Computed values

In4GaP3As2 (space group R3m), (11-20) surface, 8.3 Å film; LAK; ionization energy: 5.44 eV
brucite MgH<sub>2</sub>O<sub>2</sub> (space group P-3m1), isolated sheet, 5L; optB86b-vdW; ionization energy: 4.59 eV
1T-PtSe<sub>2</sub> (space group P-3m1), isolated sheet, 1-layer; r2SCAN; ionization energy: 5.95 eV
(100) orthorhombic LiGaS<sub>2</sub> surface, 16.4 Å thick film; r2SCAN; ionization energy: 6.31 eV
SnSSe (space group Cm), isolated sheet, 1-layer; PBE+D3(BJ) (remark: doubtful); ionization energy: 6.01 eV
(100) SiGe surface (space group Pnma), film thickness: 19.6 Å, termination: H; PBE; ionization energy: 4.29 eV
(11-20) Cd<sub>2</sub>PCl surface (space group R3m), 8.6 Å thick film; r2SCAN; ionization energy: 5.51 eV
scheelite-type SrMoO4 (space group I41/a), (001) surface, 12.2 Å film; r2SCAN; ionization energy: 7.41 eV
(10-10) MgZnSe<sub>2</sub> surface (space group P6<sub>3</sub>mc), 7.2 Å thick film; LDA; ionization energy: 6.15 eV
(11-20) HfSiC<sub>2</sub> surface (space group R3m), 6.6 Å thick film; LDA; ionization energy: 3.86 eV
(11-20) InGaN<sub>2</sub> surface (space group P3m1), 10.1 Å thick film; LDA; ionization energy: 5.72 eV
BiSb<sub>3</sub>Se<sub>3</sub>Te<sub>3</sub> (space group Pm), isolated sheet, 1-layer; HSE06@PBE (remark: doubtful); ionization energy: 5.07 eV
(100) InGa<sub>2</sub>PAs<sub>2</sub> surface (space group Imm2), 6.1 Å thick film; r2SCAN; ionization energy: 5.37 eV
(11-20) CdHgTe<sub>2</sub> surface (space group P3m1), 11.5 Å thick film; SCAN; ionization energy: 5.31 eV
(10-10) 6H-ZnS surface, 11.1 Å thick film; LDA; ionization energy: 5.15 eV; vs lab value: ZnS (phase not stated): ionisation energy = 7.5 eV
(11-20) Sn<sub>2</sub>Si<sub>3</sub>C<sub>2</sub>Ge<sub>3</sub> surface (space group R3m), 3.7 Å thick film; vdW-DF-C09 (remark: doubtful); ionization energy: 4.54 eV
In5PAs4 (space group R3m), (11-20) surface, 6.4 Å film; WC; ionization energy: 4.97 eV
(010) YScInN<sub>3</sub> surface (space group Imm2), 7.1 Å thick film; r2SCAN; ionization energy: 3.95 eV
(110) chalcopyrite AgGaTe<sub>2</sub> surface, 6.7 Å thick film; PBE; ionization energy: 4.93 eV
ZnGa2S4, (101) film, about 9 Å thick (on the ordered crystal's own axes), with Te for the outermost S; SCAN; ionization energy: 5.70 eV
rhombohedral Sb<sub>2</sub>Se<sub>3</sub> (space group R-3m), isolated sheet, 1-layer; PBE+D3(BJ); ionization energy: 5.38 eV; vs lab value: Sb2Se3 (orthorhombic, Pbnm setting, Pnma): ionisation energy = 5.13 eV ((100) face, XPS valence band edge and secondary electron cut-off)
2H-WTe2 (space group P63/mmc), sheet, 2 layers; HSE06@PBE; ionization energy: 4.66 eV
(11-20) InGaP<sub>2</sub> surface (space group P3m1), 8.0 Å thick film; PBEsol; ionization energy: 5.43 eV
(11-20) GaAlN<sub>2</sub> surface (space group R3m), 4.7 Å thick film; HSE06; ionization energy: 5.97 eV
(110) chalcopyrite MgSiAs<sub>2</sub> surface, 8.4 Å thick film; r2SCAN; ionization energy: 5.38 eV
(100) GeSi<sub>3</sub> surface (space group C2/m), film thickness: 6.3 Å, termination: H; LDA; ionization energy: 4.94 eV
(111) Ge surface, film thickness: 13.1 Å, termination: H; PBEsol; ionization energy: 4.40 eV
(001) B1 KI surface, 7.0 Å thick film; HSE06@PBE; ionization energy: 6.45 eV; vs lab value: KI (Fm-3m): ionisation energy = 7.3 eV (photoemission threshold)
Sc2O3 (space group C2/m), (100) surface, 16.9 Å film; r2SCAN; ionization energy: 6.84 eV
karrooite (MgTi<sub>2</sub>O<sub>5</sub>) (space group Cmcm), (001) surface, 5.1 Å thick film; rev-vdW-DF2; ionization energy: 6.29 eV
WMoSTe<sub>3</sub> (space group Pmc2<sub>1</sub>), isolated sheet, 2L; rev-vdW-DF2 (remark: doubtful); ionization energy: 4.46 eV
TiSnSe<sub>4</sub> (space group P2<sub>1</sub>/m), isolated sheet, 1-layer; PBE+D3(BJ); ionization energy: 5.49 eV